Simulation summary

DFT (LDA) predicts that PdNiGe2 [Pmc21] has an electronic DOS in a window of about ±0.2 eV centered on the Fermi energy of 0.251 states/eV per atom. PET-MAD-S 1.6 (machine-learned potential) gives Pb5SSeTe3 [I4mm] (-0.8% uniaxial strain along [001]) a mean atomic volume of 32.2 Å³/atom. SevenNet-0 (machine-learned potential) predicts that ZrAl4C4 [P-3m1, trigonal] (-2% axial strain in the [1-100] direction) has an elastic strain energy of 3.685 meV atom⁻¹ and a uniaxial stress (tension positive) of -4.898 GPa. In the lab, CdTiO3 (R-3) shows a band gap of 3.98 eV (film, 125.07 nm, UV-Vis transmission). GLLB-SC gives ilmenite cadmium titanium oxide [R-3, rhombohedral] (+1% (0001) biaxial strain) a computed direct band gap of 5.283 eV.